Computed values

r²SCAN predicts that Pt4Al7Sn (space group P-43m) has an aggregate shear-wave velocity V_S of 2.214 km s⁻¹ and a Debye temperature Θ_D from the average sound velocity of 284.7 K.

HSE gives PbGe₉Si₂ (space group P3m1) (remark: doubtful: it includes the strain energy of another functional's geometry) a heat of formation of 0.1 eV atom⁻¹.

r²SCAN predicts that intermetallic La₄Sc (space group R3̄m) (at 2 GPa) has a cell volume per atom of 32 A^3/atom.

r²SCAN predicts that Ca3CoC4 (space group C2/m) (-0.5% biaxial strain in the (100) plane) has a calculated energy band gap of 0.0 eV.

r2SCAN+rVV10 predicts that dhcp Cu has a near-Fermi-level density of states (DOS, window half-width ≈ 0.2 eV) of 0.297 states/eV per atom and a mean Fermi speed of 10.68 10⁵ m/s.

LDA (VWN) gives Fe₅SiAs (space group P4/mmm) (ε_biax = -3% in the (001) plane) a near-Fermi-level density of states (DOS, window half-width ≈ 0.2 eV) of 1.218 states/eV per atom, a spin polarization near the Fermi level of -61.11 % and a largest local spin magnetic moment μ_spin of 1.948 Bohr magnetons.

r2SCAN+D3(BJ) predicts that Ta₂CSe₂ (space group C2/m) has a near-Fermi-level density of states (DOS, window half-width ≈ 0.4 eV) of 0.203 states/eV per atom and a maximum zone-centre phonon frequency ω_max of the modelled cell of 623.8 1/cm.

r2SCAN+SOC gives intermetallic Mo₄Al₃ (space group P6/mmm) a cell volume per atom of 15 A^3/atom.

PBEsol+D3 predicts that SnGe₃C₂ (space group P3m1) (ε_biax = +1.6% in the (0001) plane) has a calculated energy band gap of 0.0 eV.

PET-OMAD-S (machine-learned potential) gives Au₂GaAlO₄ (gold gallium aluminum oxide) (space group Pnnm) a cell volume per atom of 12 A^3/atom.

MACE-MPA-0 (machine-learned potential) gives intermetallic RhNiAl₂ (space group Cmmm) (remark: without LO-TO splitting) a maximum zone-center phonon frequency (no LO-TO splitting) of 333 1/cm.

N12 gives GaGe2Bi (space group I-42d) a heat of formation of 0.1 eV atom⁻¹.

PBEsol+U predicts that NiPtF₆ (nickel platinum fluoride) (space group R3̄) (ε_biax = -1.5% in the (101̄0) plane) has a net magnetic moment μ of 0.2 μB/atom. Experimentally, unstrained NiPtF6 (LiSbF6 type, R-3) has a saturation moment per atom of 0.136 μB (4.2 K, magnetization vs 1/H).

MACE-MPA-0 (machine-learned potential) gives LiO (lithium oxide) (space group P4₂/mnm) (at 12 GPa) a cell volume per atom of 8 A^3/atom. When LiO (P63/mmc) at ambient pressure is measured, the volume is 8.37 Å³/atom (diffraction).

HSE predicts that BaLuO6I (space group P312) (+2% biaxial strain in the (0001) plane) has a unit-cell parameter a of 5.663 angstrom, a unit-cell edge length c of 5.471 angstrom, a calculated density of 5.850 g/cm3, a mean nearest-neighbour distance of 2.021 angstrom, a shortest O–neighbor distance in the first coordination shell of 1.886 angstrom and a largest O–ligand distance in the first coordination shell of 1.886 angstrom.

GGA-PBEsol gives MgTi₄SnC₂ (magnesium titanium tin carbide) (space group P6̄m2) an electrical resistivity at 300 K of 18 uOhm cm.

HSE predicts that TaVN₂ (tantalum vanadium nitride) (space group Pmm2) (remark: without LO-TO splitting) has a maximum zone-center phonon frequency (no LO-TO splitting) of 661 1/cm.

HSE gives BaSeI (space group Immm) (constrained to the BaTeI lattice) a calculated energy band gap of 3.0 eV.

EAM (force field) predicts that D022 TaAl₃ (ε_biax = -1.5% in the (100) plane) has an E_strained − E_unstrained of -1.957 meV per atom and an avg. in-plane stress (+ = tension) of 1.319 GPa.

optB88-vdW gives Cd₂HgZnSe₃S (space group Pmm2) (remark: doubtful: the gap is so narrow that the bands may be crossed or inverted) a calculated energy band gap of 0.1 eV.

HSEsol predicts that intermetallic HfRuAl₂ (space group F4̄3m) has a calculated energy band gap of 0.4 eV.

AM05 gives SnGe₄Se₆ (space group C2/m) (remark: doubtful: it includes the strain energy of another functional's geometry) an E_mix (ref. Sn₅Se₆ and Ge₅Se₆, both C2/m) of 1.878 meV per atom.

HSE predicts that intermetallic BaLaPt₂Zn₂ (space group P3̄m1) has a calculated energy band gap of 0.0 eV.

SOGGA gives Si4GeSn3 (space group P2) (+1.2% uniaxial strain along [001]) a cell volume per atom of 25 A^3/atom.

r²SCAN gives ScSbS (space group P4/nmm) an e-ph resistivity at 300 K (I ∥ ab) of 10.08 uOhm cm, a phonon contribution to the c-axis resistivity at 300 K of 246.4 uOhm cm, an electron-phonon coupling parameter of 0.339 and a mean free path l_e of conduction electrons at 300 K of 11.96 nm.

rigid-ion Morse (force field) gives Ca2SnO4 (space group Pbam) (+3% biaxial strain in the (001) plane) (remark: without LO-TO splitting) a maximum zone-center phonon frequency (no LO-TO splitting) of 689 1/cm.

HISS predicts that VSnO₂ (vanadium tin oxide) (space group R3̄m) has a net magnetic moment μ of 0.5 μB/atom.

HSE gives LiFeF₆ (lithium iron fluoride) (space group R3̄) (constrained to the LiOsF₆ lattice) a calculated energy band gap of 3.7 eV.

GGA-PBEsol gives CsCuS (cesium copper sulfide) (space group Cmcm) (-1.2% uniaxial deformation along [010]) an E_strained − E_unstrained of 0.380 meV per atom and an applied uniaxial stress (σ > 0 for tension) of -0.314 GPa.

HSE predicts that TaCu (space group P-6m2) has a calculated energy band gap of 0.0 eV.

DFT-LDA gives F (space group P6₃/m) (at 1 GPa) (remark: without LO-TO splitting) a maximum zone-center phonon frequency (no LO-TO splitting) of 974 1/cm.

DFT-LDA gives intermetallic Mo₂RhPt (space group P4/mmm) (remark: doubtful: it includes the strain energy of another functional's geometry) a heat of formation of -0.3 eV atom⁻¹.